{"compound": "AgLuOTe", "space_group": "No. 129", "method": "r2SCAN", "distance to the next valence band [eV]": 0.03}
{"compound": "Sr2MgPtO6", "space_group": "R-3", "method": "r2SCAN", "interband ε2 (3 eV)": 0.19, "interband ε2 (5 eV)": 4.1}
{"compound": "Co2P3O10", "space_group": "P-1", "method": "r2SCAN+U shifted to the HSE06 gap", "calculated onset above band gap [eV]": 0.02, "onset of direct absorption at 10 per μm [eV]": 1.43, "direct absorption at 589 nm [per μm]": 22, "efficiency of an ideal solar cell 0.5 μm thick by direct absorption [%]": 22.2}
{"compound": "Ce4S3Cl", "space_group": "Cmmm", "method": "r2SCAN", "magnetisation [T]": 0.28, "spin polarisation at Fermi level [%]": 27}
{"compound": "AcCm3(PO4)4", "space_group": "No. 8", "method": "r2SCAN", "volume [Å³/atom]": 13}
{"compound": "Zr5YN6", "space_group": "No. 12", "method": "r2SCAN", "volume [Å³/atom]": 12}
{"compound": "AuCuCa2", "space_group": "No. 38", "method": "r2SCAN", "colour CIELAB (L*)": 80, "colour CIELAB (a*)": -5, "colour CIELAB (b*)": 4, "colour CIELAB (C*)": 6}
{"compound": "PuCa4Te5", "space_group": "No. 139", "method": "r2SCAN+rVV10", "plasma frequency [eV]": 0.92, "rms Fermi velocity [×10⁵ m/s]": 2.49, "resistivity times mean free path [×10⁻¹⁶ Ω m²]": 151, "lowest plasma frequency [eV]": 0.64, "highest plasma frequency [eV]": 1.03, "resistivity times mean free path along best axis [×10⁻¹⁶ Ω m²]": 116}
{"compound": "Rb2SmAcTe4", "space_group": "P2/m", "method": "r2SCAN+rVV10", "hole mass (at 2° from a) [m_e]": 0.49, "hole mass (along b) [m_e]": 0.55, "hole mass (at 2° from the normal to the ab plane) [m_e]": 2.4}
{"compound": "Rh5Ta2Ge", "space_group": "No. 55", "method": "r2SCAN", "interband ε2 (3 eV)": 29, "interband ε2 (5 eV)": 12}
{"compound": "TcBa3LiO6", "space_group": "No. 15", "method": "r2SCAN shifted to the HSE06 gap", "refractive index at 589 nm (at 42° from a)": 0.12, "refractive index at 589 nm (along b)": 1.58, "refractive index at 589 nm (at 36° from c)": 1.80}
{"compound": "RhPtLi4O6", "space_group": "No. 5", "method": "r2SCAN", "energy above hull [meV/atom]": 9, "cohesive energy [eV/atom]": 4.40, "density [g/cm³]": 6.41, "formation energy with spin-orbit coupling [eV/atom]": -1.541}
{"compound": "Os3ScB4", "space_group": "No. 63", "lab value": "volume 10.68 Å³/atom (diffraction)", "method": "r2SCAN", "volume [Å³/atom]": 11}
{"compound": "La4Sb3S", "space_group": "P2/c", "method": "r2SCAN+rVV10", "resistivity times mean free path along worst axis [×10⁻¹⁶ Ω m²]": 35.6}
{"compound": "Bi6PbTe10", "space_group": "No. 166", "method": "r2SCAN + spin-orbit coupling", "valence spin splitting [meV]": 0.00, "valence spin splitting coefficient α [eV Å]": 0.00, "conduction spin splitting [meV]": 0.00, "conduction spin splitting coefficient α [eV Å]": 0.00}
{"compound": "URh2Rb2S6", "space_group": "No. 12", "method": "r2SCAN shifted to the HSE06 gap", "refractive index at long wavelengths": 2.58, "electronic permittivity": 6.66, "refractive index at 589 nm": 2.92, "birefringence at long wavelengths": 0.430, "birefringence at 589 nm": 0.819, "onset of direct absorption at 1 per μm [eV]": 1.94}